Simulation summary

1. A15 Mo3Ga: r2SCAN DOS near E_F (about ±0.2 eV) 0.433 states/eV per atom
2. Ba2In2O5 (I4/mmm): MACE-MPA-0 (machine-learned potential) total-energy difference E − E_Ima2 135.3 meV atom⁻¹
3. TiTaNbN3 (C2/m): PBE DOS near E_F (about ±0.4 eV) 0.447 states/eV per atom, total energy with respect to the Imm2-ordered phase 1.749 meV atom⁻¹
4. B2 AlRh (Pm-3m): MACE-MPA-0 (machine-learned potential) G_VRH 103.8 GPa, VRH-averaged elastic modulus E 266.2 GPa, elastic constant C11 318.9 GPa, elastic constant C12 146.2 GPa, elastic constant C44 117.4 GPa, Poisson's ratio from the Hill-averaged bulk and shear moduli 0.282
5. HfTa2C3 (P-3m1): PBEsol DOS near E_F (about ±0.4 eV) 0.280 states/eV per atom
6. Na6SbBi (P-6m2), ε_[1-100] = +1%, uniaxial: PBE average volume per atom 30.9 Å³ per atom
7. CoMo2 (Fmmm): PBEsol E_form 0.04 eV/atom
8. Cd4Zn4Te7Se (P3m1): PBEsol average volume per atom 30.2 Å³ per atom
9. Mg2PdAg (P4/mmm), biaxially strained by +3.6% in the (110) plane: PBE (remark: without LO-TO splitting) highest Γ-point phonon frequency 251 cm⁻¹
10. cubic perovskite SrHfO3: PBE (remark: doubtful: it includes the strain energy of another functional's geometry) total-energy difference E − E_Cmcm 26.36 meV atom⁻¹
11. rhombohedral BaTiO3, biaxially strained by +2% in the (0001) plane: HSE06 calculated min. direct gap 4.375 eV; vs expt.: unstrained BaTiO3 (tetragonal, P4mm): smallest direct gap = 3.13 eV (single crystal, 298 K, from k^2 extrapolation, optical absorption edge)
12. FeCoNi2 (F-43m): EAM (force field) average volume per atom 11.3 Å³ per atom
13. NbV2WSi8 (Pmmm), external pressure of 8 GPa: AM05 DOS near E_F (about ±0.4 eV) 0.329 states/eV per atom
14. TiBiSc2O6 (R32), external pressure of 2 GPa: AM05+U net magnetization 0.08 μ_B/atom
15. NaCl-type RbBr: PBE+D4 average volume per atom 41.9 Å³ per atom; vs expt.: volume = 40.65 Å³/atom (diffraction)
16. Sr3Fe2O5Br2 (I4/mmm): optB88-vdW (remark: not the ground state) DOS near E_F (about ±0.4 eV) 0.336 states/eV per atom, spin polarization near the Fermi level -25.65 %, maximum spin magnetic moment on a single atom 3.286 μ_B; vs expt.: ordered moment = 4.08 μB (for Fe, 4 K, neutron powder diffraction)